Formula, Space group, Case, Theory, Result, observed
Zn2SSe, #156, "(0001) biaxial strain, ε = -1.5%", GGA-PBE, calculated energy band gap 1.38 eV, -
CsCdBr3, P63/mmc, +1.8% shear strain between [11-20] and [1-100], CHGNet 0.3.0 (machine-learned potential), strain energy per atom 0.124 meV/atom; shear stress 0.061 GPa, -
hcp Au, P63/mmc, -, GGA-PBE, lowest Γ-point phonon frequency excluding acoustic modes (imaginary reported as negative) 39.06 cm^-1, -
Mg4ZnO5, #166, -1% axial strain in the [0001] direction, GGA-PBEsol, a 2.994 angstrom; c-axis length 36.15 angstrom; D_calc 4.305 g/cm3; mean nearest-neighbour distance 2.101 angstrom; smallest first-neighbour distance of oxygen 2.089 angstrom; longest O–neighbour distance in the first coordination sphere 2.131 angstrom, -
ScFeS3, #221, -, SevenNet-0 (machine-learned potential), E_f -0.67 eV/atom, -
K4MoPtF12, #166, -, HSE, net magnetic moment μ 0.11 μB/atom, -
Ge3Si3N8, #6, "(100) biaxial strain, ε = -2.4%", PBE+D3(BJ), mh* (harmonic average over directions) 1.583 m₀, -
BiRuO3, #160, -, GGA-PBEsol, "D_calc 9.478 g/cm3; mean nearest-neighbour distance 2.047 angstrom; a 5.738 angstrom; c-axis length 6.600 angstrom; ⟨dNN⟩ (Ru site, 6-fold coordination) 2.011 angstrom", -
cubic perovskite PbMoO3, -, at 2 GPa, GGA-PBEsol, lowest Γ-point phonon frequency excluding acoustic modes (imaginary reported as negative) 52.15 cm^-1, -
Na2GeO3, #36, at 10 GPa, LDA, mean atomic volume 11.6 Å3/atom, Na2GeO3 (Cmc21) at ambient pressure: volume 13.78 Å³/atom (diffraction)
rock-salt NaI, -, -, r²SCAN, "VRH Poisson's ratio 0.254; longitudinal sound velocity vl (polycrystalline) 2.885 km s⁻¹; speed of sound (shear waves, polycrystal) 1.658 km s⁻¹; θD from the mean sound velocity 169.5 K", "Poisson's ratio 0.28 (single crystal, 300 K, isotropic average of handbook single-crystal elastic constants), longitudinal speed of sound 2.72 km/s (298 K), transverse speed of sound 1.518 km/s (NaCl structure, polycrystal, derived from elastic constants and density, VRH average), Debye temperature 164 K (calorimetric, near 0 K, from T^3 law)"
Cd5Zn3S4Se4, #8, -, r²SCAN, effective mass of electrons 0.13 m₀, -